Formula & Space group & Case & Theory & Remark & Result & experimental value \\
\hline
rhombohedral InGaS2 & R3m & neutral point defect Va_S (next to 3 In), 28-atom cell & DFT (LDA) & - & computed largest eigenvalue gap in the neighborhood of the Fermi level 1.016 eV; computed energy gap between occupied and unoccupied states 1.016 eV & - \\
monoclinic Mg5ZnO6 & Cm & neutral point defect Li_i, 36-atom cell & DFT-r2SCAN & - & computed largest eigenvalue gap in the neighborhood of the Fermi level 3.252 eV; computed energy gap between occupied and unoccupied states 0.000 eV & - \\
orthorhombic HfTiO4 (hafnium titanate) & P2_12_12 & point defect Ga_Ti, 1 in 4 & DFT-HSE06 & - & computed largest eigenvalue gap in the neighborhood of the Fermi level 3.711 eV; computed energy gap between occupied and unoccupied states 0.000 eV; M_tot per cell 1 Bohr magnetons; largest single-site spin moment (m_max) 0.282 Bohr magnetons & HfTiO4 (orthorhombic, Pbcn): optical gap = 3.42 eV (film, as deposited, indirect allowed transition, XPS Hf:Ti 0.48:0.52, optical absorption) \\
tetragonal MgCd2S3 & I-4m2 & point defect Sb_S (next to 4 Cd), 1 in 15 & PBEsol0 & doubtful & computed largest eigenvalue gap in the neighborhood of the Fermi level 1.409 eV & - \\
orthorhombic CdP2 (cadmium diphosphide) & Pna2_1 & neutral point defect Va_Cd, 24-atom cell & DFT-HSE06 & - & computed largest eigenvalue gap in the neighborhood of the Fermi level 1.846 eV; computed energy gap between occupied and unoccupied states 0.000 eV & undoped CdP2 (P43212): band gap = 2.02 eV (single crystal, 293 K) \\
orthorhombic W2S3Se & Pmn2_1 & - & HSE06@PBE & - & computed largest eigenvalue gap in the neighborhood of the Fermi level 1.368 eV; computed energy gap between occupied and unoccupied states 1.368 eV & - \\
orthorhombic In3Al3PAs5 & Pmm2 & - & DFT-HSE06 & - & computed largest eigenvalue gap in the neighborhood of the Fermi level 1.303 eV; computed energy gap between occupied and unoccupied states 1.303 eV & - \\
trigonal KZnLaH6 & P3m1 & neutral point defect Va_K, 54-atom cell & DFT-PBEsol & - & computed largest eigenvalue gap in the neighborhood of the Fermi level 1.375 eV; computed energy gap between occupied and unoccupied states 0.000 eV & - \\
Al2AsSb & P2 & Si substituting for Al (site 2 of 2), 1 in 12 & SCAN & - & computed largest eigenvalue gap in the neighborhood of the Fermi level 0.864 eV; computed energy gap between occupied and unoccupied states 0.000 eV & - \\
Sc2Ge2Te5 & P-3m1 & I substituting for Te (next to 3 Sc), 1 in 20 & DFT-r2SCAN & - & computed largest eigenvalue gap in the neighborhood of the Fermi level 0.658 eV; computed energy gap between occupied and unoccupied states 0.000 eV & - \\
cubic Ag3CuI4 & P-43m & - & DFT-PBE & - & computed largest eigenvalue gap in the neighborhood of the Fermi level 1.093 eV; computed energy gap between occupied and unoccupied states 1.093 eV & - \\
chalcopyrite CuGaSe2 & I-42d & under +1.2% of biaxial strain in the (001) plane & PBEsol+U & - & computed largest eigenvalue gap in the neighborhood of the Fermi level 0.527 eV; computed energy gap between occupied and unoccupied states 0.527 eV & unstrained CuGaSe2 (chalcopyrite, I-42d): band gap = 1.68 eV \\